Calculated properties

TaHf₃P (Pm3̄m) was studied in MACE-MPA-0 (machine-learned potential), where its heat of formation equals -0.02 eV atom⁻¹.
Within r2SCAN+D3(BJ)+SOC, AlWNb₆ (Pm3̄) is found to have a heat of formation of -0.13 eV atom⁻¹.
Within HSE06 hybrid DFT, Y₃SeP₂ (Immm) is found to have a heat of formation of -2.00 eV atom⁻¹.
Bi₂S₃ (C2/m) was studied in TM (remark: doubtful: it includes the strain energy of another functional's geometry), where its heat of formation equals -0.45 eV atom⁻¹. When Bi2S3 (Pnma) is measured, the formation enthalpy is -143.1 kJ/mol (298 K, tabulated standard enthalpy of formation).
IrLaSr (Cmcm) was studied in GGA-PBEsol, where its heat of formation equals -0.38 eV atom⁻¹.
Ga₅PSb₄ (I4̄) was studied in PET-OMat-S+D3(BJ) (machine-learned potential), where its heat of formation equals -0.14 eV atom⁻¹.
Within PET-MAD-S 1.6+D3(BJ) (machine-learned potential), GaTlSSe (P6₃mc) is found to have a heat of formation of -0.46 eV atom⁻¹.
MoNbB₂ (Pmc2₁) was studied in r2SCAN meta-GGA, where its heat of formation equals -0.68 eV atom⁻¹.
Within r2SCAN meta-GGA, Si₂Se₃S (C2) is found to have a heat of formation of -0.56 eV atom⁻¹.
Within HSE06 hybrid DFT, PbSnMg₆NF (F4̄3m) is found to have a heat of formation of -0.72 eV atom⁻¹.
CsRbLi4Bi2 (Pmm2) was studied in HSE06 hybrid DFT, where its heat of formation equals -0.58 eV atom⁻¹.
Within MS-B86bl, CdLiAs (P6₃mc) is found to have a heat of formation of -0.43 eV atom⁻¹.